First-principles data

According to Tersoff (force field), silica (space group P21) has a volume of 15.7 Å^3/atom. In experiments on SiO2 (P3221), the volume is 12.56 Å³/atom (diffraction).